[SevenNet-l3i5 (machine-learned potential)] NaCrF6 in No. 225: B_0 = 21 GPa
[PBEsol] MgAg2SiS4 in No. 121, (100)-oriented surface, 8.2 Å thick film: calculated E_gap = 0.82 eV
[HSE06] Ca3V2O8 in No. 12, tantalum substituting for vanadium (Ta_{V}), 1-in-8 replacement (remark: doubtful: the cell isn't fully relaxed): calculated widest band gap in the vicinity of the Fermi level = 5.167 eV, calculated energy of the lowest unoccupied state relative to the highest occupied state = 5.167 eV [experiment: undoped Ca3V2O8 (R3c): optical gap = 3.55 eV (powder, UV-vis diffuse reflectance onset)]
[HSE06] Ti3CoS6 in No. 148: electronic density of states near the Fermi level (within about 0.4 eV) = 0.442 states/eV per atom
[DD-RSH-CAM] CsRb2Mg12As9 in No. 65: calculated E_gap = 2.01 eV
[PET-OMat-S (machine-learned potential)] GaAl2P2As in I-4m2: B_0 = 74 GPa
[HISS+SOC] CaLa2ZrO6 in No. 148, (10-10)-oriented surface, 6.9 Å thick film (remark: doubtful: it includes the strain energy of another functional's geometry): surface energy σ = 1.11 J m⁻²
[r²SCAN] Mo3N2 in No. 167: electronic density of states near the Fermi level (within about 0.2 eV) = 0.555 states/eV per atom
[PBEsol+DMFT] CoAl3 in No. 194, (0001)-oriented surface, 3.7 Å thick film: largest local d moment surviving at long times in the paramagnet = 0.255 μB, maximum instantaneous local moment of a d shell = 1.374 μB, ratio of the quasiparticle effective mass to the band mass = 1.263
[PET-OMat-S (machine-learned potential)] RbCrI3 in No. 12, (100)-oriented surface, 20.4 Å thick film: surface energy σ = 0.05 J m⁻²
[DD-r2SCANH] LiH3Si2O6 in No. 43: calculated E_gap = 9.86 eV
[HSE06] Ti2RhPtCu2Al2 in P-4m2, Ga substituting for Pt, 1 in 4: electronic density of states near the Fermi level (within about 0.4 eV) = 0.317 states/eV per atom